CrNaBr$_{3}$ [C2/c] by r2SCAN+rVV10 => ρ 4.19 g/cm^3, ΔE vs. competing phases 49 meV/atom, cohesive energy 3.13 eV atom⁻¹
TiRb$_{3}$Cl$_{4}$F$_{2}$ [I4/mmm] by HSE06 => computed electronic band gap 3.69 eV
Al$_{2}$NiYLi$_{2}$ [Cmcm] by GGA-PBE => ρ 3.13 g/cm^3, ΔE vs. competing phases 86 meV/atom, cohesive energy 3.52 eV atom⁻¹, density of states at the Fermi level 0.62 per eV per atom
LaNaS$_{4}$ [C2] by HSE06 => computed E$_{g}$^dir 2.65 eV
Mn$_{2}$Y$_{2}$O$_{5}$ [C2/m] by r2SCAN+U => largest atom-resolved magnetic moment 4.11 μB, μ$_{0M}$ 0.00 T, energy by which FM order is favored over the best competing order -18 meV per magnetic atom
IrAgRb$_{2}$Cl$_{6}$ [Fm-3m], gap: HSE06, wavelength: 589, thickness: 500 by HSE06, changed by as much as spin-orbit coupling changes PBE's => computed E$_{g}$ (with SOC) 2.10 eV
Ti3Al [Fm-3m] by r²SCAN => volume per atom 16.9 Å³/atom [experiment: Ti3Al (P63/mmc): volume = 16.72 Å³/atom (300 K, diffraction)]
GaMn$_{2}$Li$_{2}$Te$_{5}$ [C2/m] by r²SCAN => ρ 4.53 g/cm^3, ΔE vs. competing phases 132 meV/atom, cohesive energy 2.96 eV atom⁻¹, density of states at the Fermi level 0.31 per eV per atom
Fe$_{5}$O$_{3}$H$_{3}$F$_{7}$ [Cm] by r2SCAN+U => ρ 4.05 g/cm^3, ΔE vs. competing phases 5 meV/atom
CoWO4·H2O [P-1] by r2SCAN+U => volume per atom 11.8 Å³/atom
ThCN [C2/c] by r²SCAN => elastic shear modulus 26 GPa, tensile modulus 73 GPa
sodium tetrachlorozincate [I-4] by r2SCAN+rVV10 => formation energy -1.76 eV atom⁻¹
PdPbK$_{2}$F$_{6}$ [Fm-3m] by r²SCAN => largest atom-resolved magnetic moment 1.37 μB, μ$_{0M}$ 0.00 T, energy by which FM order is favored over the best competing order -31 meV per magnetic atom
FeCaF$_{6}$ [Cc] by r2SCAN+U (remark: the magnetic order is undecided) => largest atom-resolved magnetic moment 3.30 μB, μ$_{0M}$ 0.42 T, energy by which FM order is favored over the best competing order 0.0 meV per magnetic atom
CuIrS3 [P3m1] by r²SCAN => computed electronic band gap 0.21 eV
IrHfSi [P-62m], compare: structure by GGA-PBE => volume per atom (PBE) 15.89 Å³/atom, energy of formation calculated with the PBE functional -1.045 eV atom⁻¹